At the WC level, Cs2AuBiBr6 (#123) (remark: doubtful) shows a density of states within about 0.2 eV of the Fermi level of 0.144 states/eV per atom. At the MACE-MPA-0 (machine-learned potential) level, ScSnSe2I (#119) (remark: without LO-TO splitting) shows a highest zone-center phonon frequency of 223 cm⁻¹. According to BLYP, Nb2ZrRe (#10) has a density of states within about 0.2 eV of the Fermi level of 0.956 states/eV per atom and a mean Fermi velocity of 4.529 10⁵ m/s. At the PBEsol level, wurtzite cadmium sulfide (#186) (2 GPa) (remark: without LO-TO splitting) shows a highest zone-center phonon frequency of 309 cm⁻¹. As measured, CdS (F-43m) has a highest zone-centre phonon of 246 cm⁻¹ (film, 4.1 nm, 100 K, in situ resonant Raman). According to HSE06@PBE, HfSiO4 (hafnium silicate) (#164) has a calculated smallest direct gap of 5.441 eV. According to HSE06@PBE, Ta2O5 (Cmmm) has a calculated band gap of 4.01 eV. In experiments on Ta2O5 (phase not stated), the band gap is 4.2 eV (300 K). According to MACE-MPA-0 (machine-learned potential), cubic cesium lead bromide (#221) has a volume of 43.5 Å³ per atom. Experimentally, it has a volume of 40.45 Å³/atom (diffraction). According to PBE, ScInN2 (P-4m2) has an elastic constant C33 of 158.0 GPa, an elastic constant C44 of 61.42 GPa, a Poisson's ratio (Hill average) of 0.345, a longitudinal speed of sound in a polycrystal of 6.098 km/s, a transverse speed of sound in a polycrystal of 2.963 km/s and an elastic Debye temperature of 399.7 K.